First-principles data

formula & space group & method & result \\
\hline
Ca8Gd15AgO32 & C2/m & DFT (r2SCAN) & density 5.99 g/cm³; energy above competing phases 95 meV/atom; cohesive energy 6.38 eV/atom \\
Cr$_2$NaTe$_4$ & R-3m, rhombohedral & r2SCAN+rVV10 & magnetic moment 0.0 μB/atom \\
Au$_8$Cu$_2$Pd$_5$Zr$_5$ & P2/c, monoclinic & DFT (r2SCAN) & density 13.12 g/cm³; energy above competing phases 32 meV/atom; cohesive energy 4.81 eV/atom \\
CaGeN2 & I-42d & an estimate of Ce³⁺'s light (PBEsol ΔSCF and a learned potential's force constants) & estimated Stokes shift of Ce³⁺ 0.18 eV; estimated width of each of Ce³⁺'s two emission bands at 300 K 171 meV \\